Calculated properties

Formula & Space group & System & Method & Remark & Result & experiment \\
\hline
Se & C2 & - & PET-OMAD-S (machine-learned potential) & - & highest Γ-point phonon frequency of the simulation cell 217.7 cm⁻¹ & - \\
WZn₃N₄ & I4̄2m & -3% biaxial strain in the (100) plane, other dimensions held & PET-OMat-S (machine-learned potential) & - & strain energy 22.79 meV atom⁻¹; mean in-plane stress (negative in compression) -10.33 GPa & - \\
NiCoZrSi₂ & I4̄m2 & -2% uniaxial strain along [001] & HSE06 & - & magnetic moment 0.33 μ_B/atom & - \\
YSc2InN4 & I4/mmm & -1% uniaxial strain along [110] & r²SCAN & - & a-axis length 4.653 Å; unit-cell parameter c 9.296 Å; crystallographic density Dx 5.770 g cm⁻³; mean nearest-neighbor separation 2.322 Å; min. Sc–1NN distance 2.324 Å; longest Sc–X distance (X = first-shell neighbor) 2.327 Å & - \\
CoB & P63/mmc & - & PBEsol & - & (ρλ)_ab 18.27 10⁻¹⁶ Ω m²; (ρλ)_c 10.15 10⁻¹⁶ Ω m² & - \\
ordered Sc₀.₅In₀.₅N & I4₁/amd & - & PET-MAD-S 1.6 (machine-learned potential) & - & min. optical phonon freq. at Γ (imag. as negative) 150.1 cm⁻¹; directionally averaged lattice thermal conductivity κL at room temperature 14.03 W m⁻¹ K⁻¹; κL (⊥ c, 300 K) 14.25 W m⁻¹ K⁻¹; c-axis lattice thermal conductivity at room temperature 13.61 W m⁻¹ K⁻¹; isotropic average of the lattice thermal conductivity tensor at room temperature in the absence of isotopic disorder 14.04 W m⁻¹ K⁻¹ & - \\
1T-TaTe₂ & P3̄m1 & - & rVV10 & - & mean density of states in a window of roughly ±0.2 eV centred on EF 0.652 states/eV per atom; mean Fermi velocity ⟨vF⟩ 4.724 10⁵ m/s & - \\
NbZnF₆ & P312 & at 5 GPa & PBEsol & - & volume per atom 11.8 Å3/atom & - \\
IrCuIn4 & P4/mmm & - & r2SCAN+rVV10 & - & mean density of states in a window of roughly ±0.2 eV centred on EF 0.457 states/eV per atom & - \\
GaIr₂Zn & Fm3̄m & - & PBEsol & - & min. optical phonon freq. at Γ (imag. as negative) 137.3 cm⁻¹ & - \\
Eu₄SSe₂Te & Cmmm & - & SevenNet-0 (machine-learned potential) & - & min. optical phonon freq. at Γ (imag. as negative) 50.59 cm⁻¹ & - \\
CoTa₄Si & I422 & - & PBEsol & - & volume per atom 15.5 Å3/atom & - \\
MgCeCo2P2 & P-3m1 & - & SevenNet-l3i5 (machine-learned potential) & without LO-TO splitting & highest phonon wavenumber at q = 0 (without LO–TO splitting) 324 cm⁻¹ & - \\
SrSiAs2 & I-42d & - & HISS & - & bulk modulus B 52 GPa & - \\
PtSrSeO₆ & P312 & - & r2SCAN+D3(BJ)-ATM & - & computed minimum direct band gap 2.751 eV & - \\
ordered Mg₀.₅Hg₀.₅Te & Pmn2₁ & - & TASK & - & computed minimum direct band gap 1.462 eV & - \\
InRu₂Ta & Fm3̄m & - & r²SCAN & - & bulk modulus B 243 GPa & - \\
PdNiIn3 & P3m1 & - & PBEsol+DMFT & - & computed band gap Eg 0.00 eV & - \\
V₂O₅ & P1̄ & - & rVV10 & without LO-TO splitting & highest phonon wavenumber at q = 0 (without LO–TO splitting) 974 cm⁻¹ & V2O5 (Pmmn): highest zone-centre phonon 992 cm⁻¹ (Raman spectroscopy) \\
NaLi3Te2 & P-4m2 & - & PBEsol+D3 & - & volume per atom 24.0 Å3/atom & - \\
AuGeP2 & I-42d & - & MACE-MPA-0 (machine-learned potential) & - & G_Hill 18.34 GPa; Young's modulus (Voigt–Reuss–Hill average) 49.67 GPa; C11 69.98 GPa; C12 55.89 GPa; C13 48.17 GPa; C33 67.56 GPa & - \\
ordered NbAs₀.₁₂₅P₀.₈₇₅ & Cmm2 & +1.6% biaxial strain in the (010) plane & WC+SOC & - & mean density of states in a window of roughly ±0.4 eV centred on EF 0.292 states/eV per atom & - \\
AlTlMn₄ & Cmmm & - & HSEsol & - & computed band gap Eg 0.00 eV & - \\
ordered Mg₀.₂Cd₀.₈Te & Imm2 & - & LDA & doubtful: it includes the strain energy of another functional's geometry & E_form -0.43 eV atom⁻¹ & - \\